DFT results

Calculations on hexagonal Pb₅(PO₄)₃Cl [P6₃/m, hexagonal] with HSE06+D3 yield a volume of 15 Å^3/atom. Experimentally, it has a volume of 15.14 Å³/atom (diffraction).
Calculations on orthorhombic BaCO₃ [Pnma, orthorhombic] with revPBE yield a volume of 16 Å^3/atom. Measurements on it find a volume of 15.19 Å³/atom (diffraction).
Calculations on α-BeO with r²SCAN+D3 yield a volume of 7 Å^3/atom. As measured, BeO (P63mc) has a volume of 6.90 Å³/atom (diffraction).
Calculations on tetragonal lanthanum silicide (La₃Si₂) [P4/mbm, tetragonal] with B3LYP yield a volume of 29 Å^3/atom.
With SCAN, we obtain for hexagonal barium manganese oxide (BaMnO₃) [P6₃mc, hexagonal] a volume of 14 Å^3/atom. In the lab, BaMnO3 (P63/mmc) shows a volume of 13.54 Å³/atom (diffraction).
With SCAN, we obtain for Er3Al5O12 [Ia-3d] a volume of 11 Å^3/atom. As measured, it has a volume of 10.72 Å³/atom (102 K, diffraction).
With vdW-DF3-opt2, we obtain for monoclinic Bi₂Hg₃S₂Cl₈ [C2/m, monoclinic] a volume of 27 Å^3/atom. When it is measured, the volume is 26.40 Å³/atom (293 K, diffraction).
With SCAN, we obtain for hexagonal Pr₃Ga₃Ge₂O₁₀S₃ [P6̄2c, hexagonal] a volume of 16 Å^3/atom.
With HSE06 hybrid DFT, we obtain for A15 Mo3Al [Pm-3n] a volume of 15 Å^3/atom.
With vdW-DF2, we obtain for xenotime HoPO₄ a volume of 13 Å^3/atom. When it is measured, the volume is 11.86 Å³/atom (diffraction).
With vdW-DF-cx, we obtain for orthorhombic intermetallic ZrPd [Cmcm, orthorhombic] a volume of 19 Å^3/atom.
Calculations on tetragonal KAg₂PS₄ [I4̄2m, tetragonal] with rVV10 yield a volume of 23 Å^3/atom. Experimentally, it has a volume of 22.56 Å³/atom (diffraction).
With PBE+D3, we obtain for rock-salt CsF [Fm-3m] a volume of 28 Å^3/atom. When CsF (Fm-3m) is measured, the volume is 27.11 Å³/atom (diffraction).
Calculations on orthorhombic PrScO₃ with r²SCAN+D4 yield a volume of 13 Å^3/atom. Experiment gives PrScO3 (Pnma) a volume of 13.01 Å³/atom (298 K, diffraction).
Calculations on HoIr [Pm-3m] with GGA-PBE yield a volume of 20 Å^3/atom. In experiments on it, the volume is 19.36 Å³/atom (diffraction).
Calculations on monoclinic NaSbS₂ [C2/c, monoclinic] with AM05 yield a volume of 24 Å^3/atom. Measurements on NaSbS2 (P-1) find a volume of 23.95 Å³/atom (diffraction).
With rev-vdW-DF2, we obtain for EuVO4 [I41/amd] a volume of 14 Å^3/atom.
With r²SCAN+D3, we obtain for tetragonal nickel boride (Ni₂B) [I4/mcm, tetragonal] a volume of 8 Å^3/atom. In experiments on it, the volume is 8.82 Å³/atom (diffraction).
Calculations on rutile ZnF₂ [P4₂/mnm, tetragonal] with r²SCAN0 yield a volume of 11 Å^3/atom. Experimentally, it has a volume of 11.55 Å³/atom (diffraction).
With r²SCAN+rVV10, we obtain for KEuSiS4 [P21] a volume of 25 Å^3/atom. In experiments on it, the volume is 24.64 Å³/atom (170 K, diffraction).
With LAK, we obtain for chalcopyrite AgFeSe2 [I-42d] a volume of 26 Å^3/atom.
Calculations on hcp Sc [P63/mmc] with AM05 yield a volume of 24 Å^3/atom. Measurements on it find a volume of 25.00 Å³/atom (diffraction).
Calculations on defect chalcopyrite HgGa₂S₄ with HSEsol yield a volume of 22 Å^3/atom. As measured, it has a volume of 22.21 Å³/atom (diffraction).
With r²SCAN+rVV10, we obtain for β′-Ni₂TiAl a volume of 12 Å^3/atom.
Calculations on ferroelectric LiNbO3 [R3c] with GGA-PBEsol yield a volume of 11 Å^3/atom. When LiNbO3 (R3c) is measured, the volume is 10.62 Å³/atom (300 K, diffraction).
Calculations on vacancy-ordered layered perovskite Cs₃Bi₂Br₉ with PBE0 yield a volume of 41 Å^3/atom. Measurements on it find a volume of 38.79 Å³/atom (diffraction).
Calculations on Fe2P-type Pt₂Ge [P6̄2m, hexagonal] with r²SCAN0 yield a volume of 15 Å^3/atom.
With BEEF-vdW, we obtain for half-Heusler TiPtSn [F-43m] a volume of 20 Å^3/atom. In experiments on it, the volume is 19.48 Å³/atom (diffraction).
With MS2, we obtain for kesterite Cu₂ZnGeS₄ [I4̄, tetragonal] a volume of 18 Å^3/atom.
Calculations on alpha-WB with r²SCAN, at 300 K with vibrations yield a volume of 10 Å^3/atom. In experiments on it, the volume is 10.27 Å³/atom (diffraction).
With r²SCANh, we obtain for cubic RbBH4 [F-43m] a volume of 14 Å^3/atom.
With PBEsol, at 300 K with vibrations, on the crystal relaxed again in that, we obtain for Ni [Fm-3m] a volume of 10 Å^3/atom. In the lab, Ni (Fm-3m) shows a volume of 10.94 Å³/atom (293 K, diffraction).